DFT results

DFT-PBEsol predicts that Pt8TaZr (Cmmm) has a formation energy of -0.37 eV per atom. PBEsol+D3 gives CdMgRb2F6 (Fm-3m) (remark: doubtful: it includes the strain energy of another functional's geometry) a formation energy of -3.07 eV per atom. vdW-DF-C09 predicts that Lu4GeAsSe2 (P2/m) (remark: doubtful: it includes the strain energy of another functional's geometry) has a formation energy of -1.55 eV per atom. PET-MAD-S 1.6 (machine-learned potential) gives Nb3TaAs2P2 (Cm) a formation energy of -0.92 eV per atom. hybrid DFT (HSE06) predicts that SnAg2Ni5 (I4/mmm) has a formation energy of 0.10 eV per atom. TPSS gives CsPbSb (P63mc) a formation energy of -0.29 eV per atom. DFT-PBEsol predicts that Cu3KRb2Sb2 (R-3m) has a formation energy of -0.14 eV per atom. PET-OMat-S (machine-learned potential) predicts that Cu4AgCo3 (P2/m) has a formation energy of 0.22 eV per atom. hybrid DFT (HSE06) gives Fe2Se3O12 (P21/c) (remark: not the ground state) a formation energy of -0.92 eV per atom. DFT-PBEsol gives B3NP2 (P3m1) a formation energy of -0.31 eV per atom. DFT (r2SCAN) predicts that Ir2CoNi13 (P4/mmm) has a formation energy of 0.11 eV per atom. DFT (r2SCAN) gives Al5TaTi4 (P4/mmm) a formation energy of -0.42 eV per atom. r2SCAN+rVV10 predicts that Sr2ZnWO6 (Fm-3m) has a formation energy of -2.76 eV per atom. SCAN predicts that Al3AgTi2 (P63/mmc) (remark: doubtful: it includes the strain energy of another functional's geometry) has a formation energy of -0.39 eV per atom. BLYP gives BiSn2Au (R-3m) a formation energy of 0.11 eV per atom. hybrid DFT (HSE06) gives La2AlTe (R-3m) a formation energy of -1.03 eV per atom. SG4 gives Ba2ZnPBi (Cmc21) (remark: doubtful: it includes the strain energy of another functional's geometry) a formation energy of -0.78 eV per atom. hybrid DFT (HSE06) gives Sn2TiNbSe8 (C2/m) (remark: doubtful: it includes the strain energy of another functional's geometry) a formation energy of -0.68 eV per atom. MACE-MPA-0 (machine-learned potential) predicts that Au6Si2O7 (C2/m) has a formation energy of -0.97 eV per atom. LAK predicts that RhSc (P4/mmm) (remark: doubtful: it includes the strain energy of another functional's geometry) has a formation energy of -1.06 eV per atom. In the lab, RhSc (Pm-3m) shows a formation enthalpy of -189 kJ/mol (powder, direct synthesis calorimetry). DFT-PBEsol predicts that AuLa (R-3m) has a formation energy of -0.64 eV per atom. SOGGA gives MgInLaTeSe2 (Pm) (remark: doubtful: it includes the strain energy of another functional's geometry) a formation energy of -1.03 eV per atom. DFT (LDA) gives PtBa4 (Pm-3m) (remark: doubtful: it includes the strain energy of another functional's geometry) a formation energy of -0.29 eV per atom. hybrid DFT (HSE06) predicts that Cu5Ag2 (R-3m) has a formation energy of 0.08 eV per atom.